[DFT-PBEsol] Sn3S2Se (Immm, no. 71): average volume per atom = 24.5 Å3/atom
[PET-MAD-S 1.6 (machine-learned potential)] Ta (Im-3m), at 4 GPa: average volume per atom = 17.6 Å3/atom; vs lab value: Ta (Im-3m) at ambient pressure: volume = 18.06 Å³/atom (diffraction)
[SevenNet-l3i5 (machine-learned potential)] HfSiC2 (P63mc, no. 186): average volume per atom = 13.6 Å3/atom
[PBE+D3(BJ)] ordered HfS1.5Se0.5 (P3m1, no. 156) (remark: doubtful): average volume per atom = 22.3 Å3/atom
[DFT-PBE] Al6CuIr (P-6m2, no. 187), pressurized to 5 GPa: average volume per atom = 15.0 Å3/atom
[DFT (LDA)] ordered MoS0.5Se0.5Te (P3m1, no. 156), (0001) in-plane biaxial strain of -2%: average volume per atom = 20.1 Å3/atom
[CHGNet 0.3.0 (machine-learned potential)] praseodymium cuprate (Pr2CuO4) (I4/mmm, no. 139), under uniaxial strain of -2% in the [100] direction: average volume per atom = 14.2 Å3/atom; vs lab value: unstrained Pr2CuO4 (I4/mmm): volume = 13.69 Å³/atom (diffraction)
[DFT (LDA)] indium(II) sulfide (InS) (I4/mcm, no. 140): average volume per atom = 23.2 Å3/atom; vs lab value: InS (Pnnm): volume = 23.29 Å³/atom (diffraction)